| Compound | Symmetry | Case | Theory | Result | lab value |
|---|---|---|---|---|---|
| Ba4Cl4In2O5 | P4/mmm | - | HSE06 | theoretical energy gap 2.70 eV | - |
| CrCl2·2H2O | C2/m | - | r²SCAN+U+rVV10 | formation energy from the elements -1.21 eV atom⁻¹ | CrCl2(H2O)2 (phase not stated): formation enthalpy -237 kcal/mol (298 K) |
| B4O7Sr | C2 | - | r²SCAN, of the electrons alone | index of refraction 1.739; n_max − n_min 0.012 | B4O7Sr (Pmn21): refractive index 1.7353 (at 589 nm, middle principal value) |
| LiMnP | P4/nmm | - | r²SCAN+rVV10 | theoretical density 3.71 g/cm^3; E_hull (compound itself excluded from the hull) 119 meV per atom; cohesive energy Ec 3.51 eV atom⁻¹; electronic DOS g(EF) 0.17 per eV per atom | LiMnP (LiMnP type, P4/nmm): density 3.05 g/cm³ (measured density) |
| Fe5K3O10 | Cm | - | r2SCAN | theoretical density 3.91 g/cm^3; cohesive energy Ec 4.65 eV atom⁻¹ | - |
| Li6MgSn | Fm-3m | - | r2SCAN | volume 19.4 Å3/atom | - |
| Fe3GeKO7 | P3 | - | r2SCAN | maximum magnetic moment on an individual atom 3.85 μB; volume magnetization μ0M 0.37 T; energy of the lowest non-ferromagnetic order relative to the ferromagnetic state -291 meV per magnetic atom | - |
| KMn2PS | Cmcm | - | r²SCAN+rVV10 | volume 21.3 Å3/atom | - |
| BiAuTe2 | R-3m | - | r²SCAN+rVV10 | bulk modulus K 68 GPa | - |
| orthorhombic perovskite BaO3Pb | - | - | r2SCAN | shear elastic modulus 41 GPa; Young's modulus of elasticity 109 GPa | - |
| CEuO3 | R3m | - | r²SCAN+rVV10 | net spin moment 1.40 μ_B/atom | - |
| FeO(SO4) | P4/n | - | r²SCAN+U | theoretical density 3.73 g/cm^3; electronic DOS g(EF) 0.41 per eV per atom | - |
| O3U | Cmmm | - | r2SCAN | formation energy from the elements -3.16 eV atom⁻¹ | O3U (orthorhombic): formation enthalpy -1223.8 kJ/mol (298 K) |
| I10PtY6 | P-1 | - | r²SCAN+rVV10 | volume 36.9 Å3/atom | - |
| F4MgMn | Cmc2_1 | - | PBE | maximum magnetic moment on an individual atom 4.21 μB; volume magnetization μ0M 0.00 T; energy of the lowest non-ferromagnetic order relative to the ferromagnetic state -23 meV per magnetic atom | - |
| MgV2O6 | C2/m | - | r2SCAN | theoretical energy gap 3.37 eV | - |
| BiS2TeY | R3m | - | HSE06 | theoretical Eg^dir 1.78 eV | - |
| Re3S4Br | P-1 | - | PBE | net spin moment 0.00 μ_B/atom | - |
| CMg2Zr2 | P-3m1 | - | r2SCAN | volume 19.9 Å3/atom | - |
| B6GdScTa2 | Pmn2_1 | - | r2SCAN | theoretical density 9.15 g/cm^3; cohesive energy Ec 6.83 eV atom⁻¹; electronic DOS g(EF) 0.33 per eV per atom | - |
| Sb2Th | P4/nmm | - | r²SCAN+rVV10 | shear elastic modulus 35 GPa; Young's modulus of elasticity 91 GPa | - |
| Cu2F11Tl7 | Amm2 | - | r2SCAN | theoretical density 7.83 g/cm^3; cohesive energy Ec 3.46 eV atom⁻¹ | - |
| Cr2O6Y | P-31m | element: Li | r²SCAN+U | average binding energy of interstitial Li 3.24 eV atom⁻¹; V_avg for Li intercalation 3.24 V; volumetric swelling on lithium uptake 3.2 %; number of Li atoms inserted per formula unit 1; energy above competing phases after full Li insertion 120 meV per atom | - |
| Br6K2Se | Fm-3m | - | r²SCAN+rVV10 | volume 30.9 Å3/atom | volume 30.91 Å³/atom (diffraction) |